Formula; Space group; Case; Functional; Remark; Result; lab value
NaRbK2OI2; I4mm, tetragonal; -; DFT-HSE06; -; heat of formation -1.4 eV atom⁻¹; -
Heusler NbNi2Sn; -; -; LDA (VWN); -; "density of states within about 0.2 eV of the Fermi energy 0.600 states/eV per atom; Fermi velocity averaged over the Fermi surface 3.894 10⁵ m/s"; -
YAuSTe; R-3m; -; rVV10; -; heat of formation -1.1 eV atom⁻¹; -
antiferrodistortive strontium titanate; -; under +2.4% shear between [110] and [001]; DFT (LDA); -; calculated VBM–CBM gap 1.8 eV; unstrained SrTiO3 (perovskite, I4/mcm): band gap 3.26 eV (single crystal, 3 K, optical absorption)
Ti4N2AsSb; P-6m2, hexagonal; -; DFT-PBEsol; -; "density of states within about 0.2 eV of the Fermi energy 0.507 states/eV per atom; arithmetic mean of the Voigt and Reuss shear moduli 81.65 GPa; polycrystalline Young's modulus (Hill) 211.8 GPa; single-crystal elastic constant C11 257.7 GPa; single-crystal elastic constant C12 147.4 GPa; single-crystal elastic constant C13 118.7 GPa"; -
B3PAsSb; Cm, monoclinic; -; DFT-r2SCAN; -; atomic volume 14 A^3/atom; -
RbK2P; Fm-3m, cubic; -; DFT-r2SCAN; -; static relative permittivity 16; -
ZnCd2; Fm-3m, cubic; fixed ZnSn2 cell; DFT-r2SCAN; -; "unscreened plasma energy averaged over polarisation directions 7.882 eV; directionally averaged resistivity–mean free path product 10.14 10⁻¹⁶ Ω m²"; -
germanium disulfide; I-42d, tetragonal; biaxial ε∥ = -1.5%, (001) plane; DFT-HSE06; -; "calculated minimum direct band gap 3.871 eV; total energy per atom referenced to zero strain 0.671 meV per atom; mean biaxial stress (tension positive) -0.286 GPa"; -
AuAg; Pmmn, orthorhombic; -; EAM (force field); -; atomic volume 17 A^3/atom; -
ordered Mg0.125Cd0.25Zn0.625Se; P3m1, trigonal; -; DFT-PBEsol; -; bulk modulus K 58 GPa; -
Mg4ZnTe5; R3m; -; AM05; -; atomic volume 33 A^3/atom; -
NiZnSi; Pmmm, orthorhombic; -; DFT-PBEsol; without LO-TO splitting; ω_max(Γ) 408 1/cm; -
Sn3Si6C; Cm, monoclinic; -; DFT-PBEsol; -; highest Gamma-point phonon wavenumber of the calculated cell 560.0 1/cm; -
Pb2Cl5F; I4mm, tetragonal; -; PET-MAD-S 1.6 (machine-learned potential); -; atomic volume 35 A^3/atom; -
Al7P3As3Sb; R3m, rhombohedral; -; DFT-r2SCAN; -; heat of formation -0.6 eV atom⁻¹; -